Task: estimate the DFT-PBEsol result for trigonal ordered Mg0.125Cd0.5Zn0.375S (P3m1) (-0.8% uniaxial strain parallel to [0001]).
Answer: calculated band gap 1.3 eV

Task: estimate the DFT-PBEsol result for rhombohedral lithium bismuthate (R3c) (at the lattice parameters of LiNbO3) (remark: without LO-TO splitting).
Answer: top optical phonon 668 cm-1

Q: What does SevenNet-l3i5 (machine-learned potential) give for rock-salt HgSe (Fm-3m)?
A: The volume is 25 Å³/atom.
Experiment gives HgSe (F-43m) a volume of 28.07 Å³/atom (diffraction).

Q: What does BEEF-vdW give for trigonal W2TiMoS8 (P3m1) ((0001) biaxial strain, ε = +0.8%)?
A: The volume is 20 Å³/atom.

Task: estimate the DFT-PBEsol result for rhombohedral RbYO2 (R-3m).
Answer: lowest optical phonon at the zone centre (negative if imaginary) 75.72 cm⁻¹, mean electronic relative permittivity 3.764, long-wavelength refractive index (mean over directions) 1.940 and birefringence (extraordinary less ordinary index) -0.104

Q: What does DFT-PBEsol give for orthorhombic AgCu2GaS4 (Pmn21) (-1% uniaxial strain parallel to [001])?
A: The reflectance at 589 nm is 4.897 %, the refractive index at 589 nm is 1.457, the extinction coefficient at 589 nm is 0.302, the refractive index at 193 nm is 2.266 and the extinction coefficient at 193 nm is 1.549.

Task: estimate the DFT-HSE06 result for α-cadmium diphosphide (P = 2 GPa).
Answer: lattice constant a 9.865 Å, lattice constant b 5.380 Å, lattice constant c 5.140 Å, density 4.245 g/cm³, mean distance to the nearest neighbour 2.278 Å and shortest distance from P to its first shell of neighbours 2.153 Å
Experiment gives CdP2 (Pna21) a = 9.9, b = 5.408, c = 5.171 Å (diffraction, on the paper's own axes). Experiment gives CdP2 (α, Pna21) at ambient pressure a density of 4.19 g/cm³ (single crystal, directly measured density).

Task: estimate the DFT-r2SCAN result for orthorhombic barium dititanate (Pnma) ((100) biaxial strain, ε = +0.75%).
Answer: lattice constant a 10.18 Å, lattice constant b 3.954 Å, lattice constant c 11.01 Å, density 4.691 g/cm³, mean distance to the nearest neighbour 1.943 Å and shortest distance from O to its first shell of neighbours 1.747 Å
Measurements on BaTi2O5 (Pnma) find a = 10.238, b = 3.927, c = 10.928 Å (diffraction, on the paper's own axes). Measurements on unstrained BaTi2O5 (monoclinic, C2) find a density of 5.2 g/cm³ (single crystal).

Task: estimate the DFT-PBEsol result for rhombohedral ordered Mg0.5Hg0.5S0.25Se0.75 (R3m) (-0.75% uniaxial strain parallel to [1-100]) (remark: doubtful: the gap is so narrow that the bands may be crossed or inverted).
Answer: calculated smallest direct gap 0.020 eV

Q: What does mTASK give for C4Br4S3 (P-1) (+1.5% biaxial strain in the (010) plane) (remark: doubtful)?
A: The hole mass (harmonic mean over directions) is 4.781 m_e.

Q: What does DFT-HSE06 give for orthorhombic Sc2LiAgTe4 (Ima2)?
A: The volume is 27 Å³/atom.

Task: estimate the r²SCAN+D4 result for C8H4N2S2 (P21/c) (at 4.5 GPa).
Answer: hole mass (harmonic mean over directions) 1.731 m_e